{"formula": "SrZn₂F₆", "sg": "No. 162", "case": "uniaxially strained by -2% along [11̄00]", "xc": "HSE06+BSE", "Eb^exc of the direct-exciton ground state [eV]": 1.735, "lowest bright exciton energy [eV]": 5.951, "n(589 nm) with excitonic effects": 1.522}
{"formula": "aurous bromide", "sg": "No. 141", "case": "with the lattice vectors of AuCl", "xc": "GLLB-SC", "reciprocal of the direction-averaged inverse hole effective mass [m_0]": 0.367}
{"formula": "SrZnGaN", "sg": "No. 129", "xc": "optB88-vdW", "calculated E_gap [eV]": 0.00}
{"formula": "boron monoselenide", "sg": "No. 186", "xc": "RPA@r2SCAN", "formation enthalpy [eV atom⁻¹]": 0.68}
{"formula": "CuInSnTe₃Se", "sg": "No. 1", "xc": "r²SCAN", "formation enthalpy [eV atom⁻¹]": -0.33}
{"formula": "Fe5SiAs", "sg": "P4/mmm", "case": "-3% biaxial strain in the (001) plane", "xc": "GGA-PBEsol", "calculated E_gap [eV]": 0.00}
{"formula": "Mo₂PtRh", "sg": "No. 65", "xc": "GGA-PBEsol", "Poisson's ratio from the Hill-averaged bulk and shear moduli": 0.266, "polycrystalline longitudinal elastic wave velocity vl [km/s]": 6.137, "polycrystalline shear wave velocity [km/s]": 3.466, "Debye temperature from elastic wave velocities [K]": 469.8}
{"formula": "Ga₄BAs₅", "sg": "No. 160", "case": "uniaxial ε_[112̄0] = +1%, ε⊥ = 0", "xc": "MACE-MPA-0 (machine-learned potential)", "lowest optical phonon frequency at Γ (imaginary shown as negative) [1/cm]": 43.70}
{"formula": "Ti₂VPt", "sg": "No. 123", "xc": "MACE-MPA-0 (machine-learned potential)", "lowest optical phonon frequency at Γ (imaginary shown as negative) [1/cm]": 122.3}
{"formula": "Ca₃MnC₄", "sg": "No. 12", "xc": "PBEsol+SOC", "density of states within about 0.2 eV of the Fermi energy [states/eV per atom]": 0.424, "maximum site-projected spin moment [μ_B]": 2.443, "maximum absolute m_orb over all atomic sites [μ_B]": 0.023}
{"formula": "ordered In₀.₅Ga₀.₅Se₀.₇₅Te₀.₂₅", "sg": "No. 160", "xc": "r2SCAN+D3(BJ)", "formation enthalpy [eV atom⁻¹]": -0.59}
{"formula": "ordered Mg₀.₂₅Hg₀.₇₅Te", "sg": "No. 121", "xc": "DFT-LDA", "cell volume per atom [Å³ per atom]": 32.9}
{"formula": "HfVSi", "sg": "No. 129", "xc": "HSE", "remark": "doubtful: it includes the strain energy of another functional's geometry", "formation enthalpy [eV atom⁻¹]": -0.84}
{"formula": "CuSeO3", "sg": "P-1", "case": "on the lattice of AgSeO3", "xc": "vdW-DF-cx", "maximum site-projected spin moment [μ_B]": 0.208, "experimental value": "CuSeO3 (P21/c): ordered moment 0.73 μB (for Cu, the larger of two copper sites' moments, at 1.5 K, by neutron diffraction, on a powder and a single crystal)"}
{"formula": "aluminum orthoniobate", "sg": "No. 65", "xc": "r2SCAN+D3(BJ)", "lowest optical phonon frequency at Γ (imaginary shown as negative) [1/cm]": -50.60, "orientationally averaged electronic relative permittivity εr,∞": 4.701, "directionally averaged long-wavelength refractive index": 2.168}
{"formula": "Mg₂Nb₂Se₇", "sg": "No. 12", "xc": "r2SCAN+rVV10", "reciprocal of the direction-averaged inverse hole effective mass [m_0]": 0.466}